{"compound": "Cs2Li2Cd2Se3S", "space_group": "C2", "method": "r2SCAN+D3(BJ)", "volume [Å^3/atom]": 27}
{"compound": "GaBiSe2", "space_group": "C2/m", "method": "DFT-r2SCAN", "lattice parameter a [angstrom]": 7.289, "cell parameter along the b axis [angstrom]": 4.209, "unit cell dimension c [angstrom]": 7.255, "calculated density [g/cc]": 6.916, "⟨dNN⟩ [angstrom]": 2.967, "avg. distance from Se to its 6 NNs [angstrom]": 2.970}
{"compound": "HfNb2Ru3N6", "space_group": "P312", "method": "DFT-PBEsol", "C33 [GPa]": 673.1, "C44 [GPa]": 164.3, "Voigt-Reuss-Hill Poisson ratio ν_VRH": 0.295, "polycrystalline P-wave velocity [km s⁻¹]": 7.179, "S-wave velocity of the polycrystalline material [km s⁻¹]": 3.872, "Debye temperature from elastic constants [K]": 593.3}
{"compound": "Ni3Sb", "space_group": "P63/mmc", "method": "RPA@r2SCAN", "formation energy per atom [eV atom⁻¹]": -0.1, "observed": "Ni3Sb (δ, Pmmn): formation enthalpy -75.3 kJ/mol"}
{"compound": "AlB3P4", "space_group": "Cm", "system": "+1.6% biaxial (010) strain at constant perpendicular cell length", "method": "DFT-r2SCAN", "calculated band gap [eV]": 0.7}
{"compound": "ferroelectric lithium niobate", "space_group": "R3c", "system": "+1% biaxial (11-20) strain at constant perpendicular cell length", "method": "DFT-HSE06", "remark": "without LO-TO splitting", "top zone-centre optical mode [cm^-1]": 908, "observed": "unstrained LiNbO3 (R-3): highest zone-centre phonon 738 cm⁻¹ (powder, Raman scattering)"}
{"compound": "double perovskite Ba2ScNbO6", "method": "DFT-HSE06", "calculated Eg^dir [eV]": 4.282}
{"compound": "cadmium hafnate", "space_group": "R-3", "system": "under biaxial strain of +1.6% in the (10-10) plane", "method": "DFT-HSE06", "unit cell dimension c [angstrom]": 15.23, "calculated density [g/cc]": 8.387, "⟨dNN⟩ [angstrom]": 2.087, "smallest first-neighbour distance of hafnium [angstrom]": 2.041, "maximum distance from Hf to its first-shell neighbors [angstrom]": 2.159, "ε⊥ (normal to the (10-10) plane) [%]": -1.398}
{"compound": "TiMoSi2", "space_group": "Immm", "method": "AM05", "D(E) averaged from about 0.2 eV below to about 0.2 eV above EF [states/eV per atom]": 0.586, "average electron speed at the Fermi level [10⁵ m/s]": 5.022}
{"compound": "RhNiAl2", "space_group": "P4/mmm", "method": "DFT-PBEsol", "volume [Å^3/atom]": 12}
{"compound": "Ru2PtAl3", "space_group": "P4/mmm", "method": "rSCAN", "remark": "doubtful: it includes the strain energy of another functional's geometry", "formation energy per atom [eV atom⁻¹]": -0.9}
{"compound": "Tl2Ga2AlN5", "space_group": "R3m", "method": "HSEsol", "electron band mass [m_e]": 0.08}
{"compound": "PbSbO2F", "space_group": "P21/m", "method": "rVV10", "formation energy per atom [eV atom⁻¹]": -1.7}
{"compound": "Hf2Ti2CN", "space_group": "Cmmm", "method": "DFT-PBEsol", "D(E) averaged from about 0.2 eV below to about 0.2 eV above EF [states/eV per atom]": 0.537, "arithmetic mean of the Voigt and Reuss shear moduli [GPa]": 118.9, "Young's modulus E in the Hill approximation [GPa]": 297.7, "free-carrier plasma energy averaged over all directions [eV]": 3.702, "ρ × λ (directional average) [10⁻¹⁶ Ω m²]": 14.13, "Voigt-Reuss-Hill Poisson ratio ν_VRH": 0.252}
{"compound": "Al2S2Se", "space_group": "I41md", "method": "DFT-r2SCAN", "calculated density [g/cc]": 2.664, "⟨dNN⟩ [angstrom]": 2.287, "lattice parameter a [angstrom]": 6.864, "unit cell dimension c [angstrom]": 10.43, "avg. NN distance at the Al site (4 neighbors) [angstrom]": 2.307}
{"compound": "Ti2VSi3", "space_group": "Amm2", "system": "under biaxial strain of +0.8% in the (100) plane", "method": "WC", "D(E) averaged from about 0.2 eV below to about 0.2 eV above EF [states/eV per atom]": 0.679}
{"compound": "orthorhombic BaSi2", "space_group": "Pnma", "system": "+1% uniaxial strain along [001]", "method": "DD-r2SCANH", "calculated band gap [eV]": 1.4, "observed": "unstrained BaSi2 (orthorhombic, BaSi2 type, Pnma): band gap 1.3 eV (300 K, indirect; one of two listed values)"}
{"compound": "TaCuRhZn", "space_group": "I-4m2", "method": "SevenNet-l3i5 (machine-learned potential)", "lowest optical-branch frequency at the BZ center (negative for an imaginary mode) [cm^-1]": 92.30}
{"compound": "Ta3Co4Rh", "space_group": "Cmmm", "method": "DFT-PBEsol", "S-wave velocity of the polycrystalline material [km s⁻¹]": 2.087, "Debye temperature from elastic constants [K]": 297.3}
{"compound": "BeZn3Te4", "space_group": "P-43m", "system": "under biaxial strain of -0.75% in the (111) plane", "method": "DFT-PBEsol", "ε(0)": 11}
{"compound": "SrMg2Sn2", "space_group": "I4/mmm", "method": "DFT-HSE06", "formation energy per atom [eV atom⁻¹]": -0.5}
{"compound": "Ag3WO3F3", "space_group": "R3", "method": "PET-OMat-S+D3(BJ) (machine-learned potential)", "lowest optical-branch frequency at the BZ center (negative for an imaginary mode) [cm^-1]": 38.36}
{"compound": "TaPt4", "space_group": "I4/m", "method": "MS0", "D(E) averaged from about 0.4 eV below to about 0.4 eV above EF [states/eV per atom]": 0.972}
{"compound": "AlGa3Se4F4", "space_group": "P3m1", "method": "vdW-DF3-opt2", "hole effective mass mh* harmonically averaged over directions [m_e]": 0.472}